SrMgCuGa (R3m) by GGA-PBEsol -> cell volume per atom 23.7 Å^3/atom
SrZnSn3 (I4mm) by r²SCAN -> cell volume per atom 27.7 Å^3/atom
MnCoPtAu (Pmmm) by GGA-PBEsol (remark: not the ground state) -> cell volume per atom 13.9 Å^3/atom
MgCdGe2As4 (I-4) by DFT-LDA -> cell volume per atom 24.1 Å^3/atom
W4Mo (C2/m) by SOGGA -> cell volume per atom 15.6 Å^3/atom
Ca4NBiTe (Cmcm) by r2SCAN+rVV10 -> cell volume per atom 26.2 Å^3/atom
ScRhGa5 (P4/mmm) by WC -> cell volume per atom 16.7 Å^3/atom
moganite (SiO2), (010) biaxial strain, ε = +1.5% by GGA-PBEsol -> cell volume per atom 13.5 Å^3/atom; vs experiment: unstrained SiO2 (C2/c): volume 12.67 Å³/atom (298 K, diffraction)
CePdBi (P63/mmc) by DFT-LDA -> cell volume per atom 23.6 Å^3/atom
LiI (P-3m1) by r2SCAN+rVV10 -> cell volume per atom 32.0 Å^3/atom; vs experiment: LiI (Fm-3m): volume 27.00 Å³/atom (diffraction)
VClBr3 (Pmn21), external pressure of 3 GPa by r2SCAN+D3(BJ) -> cell volume per atom 26.8 Å^3/atom
D022 TaNi3 (I4/mmm) by SevenNet-0 (machine-learned potential) -> cell volume per atom 12.3 Å^3/atom; vs experiment: volume 12.26 Å³/atom (diffraction)
K4InI3Br2 (C2/m), uniaxial strain ε = +1% along [010] by r²SCAN -> cell volume per atom 41.4 Å^3/atom
Cu2ZnSiS4 (Pc), uniaxial strain ε = +2% along [100] by PET-OMat-S (machine-learned potential) -> cell volume per atom 18.6 Å^3/atom; vs experiment: unstrained Cu2ZnSiS4 (Pmn21): volume 18.26 Å³/atom (296 K, diffraction)
CaWS4 (I41/a) by PET-MAD-S 1.6 (machine-learned potential) -> cell volume per atom 24.1 Å^3/atom
tetragonal YNbO4 (I41/a) by r2SCAN-L -> cell volume per atom 12.4 Å^3/atom; vs experiment: YNbO4 (C2/c): volume 12.22 Å³/atom (diffraction)